DFT results

When iron at the silicon position in silica (I$\bar{4}$2d) (25% Fe) is calculated with optPBE-vdW, the net spin magnetisation per cell is 4 μ_B.
We ran r2SCAN+SOC on KGeF$_3$(010) surface (P2$_1$/m) (11.2 Å film) and found that its IP is 6.36 eV.
As measured, Cs3GaAs2 (P21/c) has a volume of 40.30 Å³/atom (diffraction). When Cs$_3$GaAs$_2$ (C2/c) is calculated with PET-OMat-S (machine-learned potential), the V/N is 47.2 Å3/atom.
When a (11-20) film of PbSnTe2 (about 9 Å thick ({110} on the underlying cubic axes)) is calculated with PBEsol, the a-axis length is 7.793 Å, the lattice parameter b is 14.95 Å, the mean distance to the closest neighbouring atom is 2.993 Å and the vertical distance between the top and bottom atoms is 7.096 Å.
We ran SevenNet-0 (machine-learned potential) on Cu$_3$In$_2$ (P$\bar{3}$m1) and found that its formation energy is 0.04 eV atom⁻¹.
When SrIrSi(001) surface (P2$_1$3) (12.9 Å film) is calculated with r2SCAN+D3(BJ), the WF is 2.84 eV.
When PdTl$_2$F$_6$ (P$\bar{3}$m1) is calculated with r2SCAN, the formation energy is -1.81 eV atom⁻¹.
We ran PBEsol on Sc$_4$Ru$_3$Ga(10$\bar{1}$0) surface (R$\bar{3}$m) (5.2 Å film) and found that its density of states within about 0.2 eV of the Fermi energy is 0.638 states/eV per atom.
When MnSnSb$_2$O$_8$(010) surface (Cmmm) (6.8 Å film) is calculated with HSE06 (remark: not the ground state), the magnetization M is 0.42 Bohr magnetons per atom.
When carbon at the phosphorus position in silver thiophosphate (Pmn2$_1$) (1 in 4) is calculated with PBEsol, the substitutional energy is 2.85 eV.
When tricobalt boride(100) surface (Pnma) (5.1 Å film) is calculated with r2SCAN+rVV10, the WF is 4.51 eV.
We ran HSE06 on a neutral vacancy on the yttrium sublattice (3-fold site) in Y$_8$CTe$_3$S$_3$ (R$\bar{3}$m) (30-atom cell) and found that its density of states within about 0.4 eV of the Fermi energy is 0.440 states/eV per atom.
We ran PET-OMAD-S (machine-learned potential) on NbP$_4$ (C2/c) and found that its θ$_D$^el is 558.3 K.
In experiments on undoped Zn3Ta2O8 (C2/c), the band gap is 4.5 eV (powder, UV-Vis diffuse reflectance). When Ca substituting for Zn (site 2 of 2) in Zn3Ta2O8 (C2/c) (1 in 6) is calculated with HISS, the calculated largest spacing between adjacent energy levels near the Fermi level is 6.252 eV and the calculated E$_{gap}$ (HOMO-LUMO) is 6.252 eV.
When arsenic at the tantalum position in D022 TaPd$_3$ (1 in 9) is calculated with HSE06, the substitutional energy is 1.12 eV.
We ran r2SCAN on Ca$_3$Ni$_3$Ga$_8$ (P$\bar{1}$) and found that its a-axis length is 4.303 Å, its lattice parameter b is 7.981 Å and its lattice parameter c is 8.138 Å.
When a neutral vacancy on the gallium sublattice (site 1 of 2) in Zn$_3$Ga$_2$Ge$_3$N$_8$ (P$\bar{4}$) (32-atom cell) is calculated with PBEsol, the net spin magnetisation per cell is 3 μ_B and the largest on-site spin moment is 0.484 μ_B.
We ran HISS on a slab cut parallel to the (010) plane of Ru$_3$Ga$_2$Al (about 13 Å thick ({110} on the underlying cubic axes)) and found that its WF is 4.79 eV.
When a neutral vacancy on the magnesium sublattice in Mg$_2$CuAs$_2$O$_8$ (P$\bar{1}$) (26-atom cell, from the pure elements) is calculated with r2SCAN+rVV10 (remark: doubtful: it includes the strain energy of another functional's geometry), the E$_f$ is 9.05 eV.
We ran rVV10 on InGa$_2$Te$_3$ (Cm) (remark: doubtful: the gap is so narrow that the bands may be inverted) and found that its hole effective mass (harmonic mean over directions) is 0.133 m₀.
In experiments on Ca3WO6 (P21/c), the band gap is 3.6 eV (powder, diffuse reflectance). We ran HSE06 on tricalcium tungstate (R$\bar{3}$) and found that its calculated E$_{gap}$ is 4.91 eV.
We ran rev-vdW-DF2 on the (100) surface of MgCe2Cu2 (P4/mbm) (3.9 Å film) and found that its magnetization M is 0.46 Bohr magnetons per atom.
When CaMgGa2 (Fm-3m) is calculated with r2SCAN, the a-axis length is 6.969 Å.
We ran OFR2 on a neutral Li-on-Tc antisite in LiTcF6 (Fm-3m) (32-atom cell) (remark: doubtful: the average over energy may be far from the value at the Fermi level itself, and can even change the other way) and found that its density of states within about 0.4 eV of the Fermi energy is 1.187 states/eV per atom.
We ran PBEsol on MnAu$_2$Ag(100) surface (I$\bar{4}$m2) (8.0 Å film) and found that its magnetization M is 1.08 Bohr magnetons per atom.
When nickel at the rhodium position in Ca$_2$Rh$_3$Pt (R$\bar{3}$m) (1 in 12) is calculated with r2SCAN, the density of states within about 0.4 eV of the Fermi energy is 0.737 states/eV per atom.
We ran LDA on a nanosheet of ordered In$_{0.75}$Ga$_{0.25}$Se (Pm) (2 layers) and found that its electron effective mass is 0.15 m₀.
When MnAu$_5$Ni$_6$ (Pmm2) is calculated with BEEF-vdW (remark: doubtful: it includes the strain energy of another functional's geometry), the formation energy is 0.16 eV atom⁻¹.
We ran HSE06 on Ba$_2$Pt$_2$In(100) surface (C2/c) (10.1 Å film) and found that its WF is 2.30 eV.
When Ta substituting for Ti in TiNb6Ga (Amm2) (1 in 4) is calculated with HSE06, the density of states within about 0.4 eV of the Fermi energy is 0.808 states/eV per atom.
When gallium at the tin position (site 2 of 8) in ordered Sn$_{0.5}$Ge$_{0.1875}$Si$_{0.3125}$ (Pm) (1 in 16) is calculated with r2SCAN, the density of states within about 0.4 eV of the Fermi energy is 0.114 states/eV per atom.
When BaGa2Ge2 (I4/mmm) is calculated with WC (remark: doubtful: it includes the strain energy of another functional's geometry), the formation energy is -0.39 eV atom⁻¹.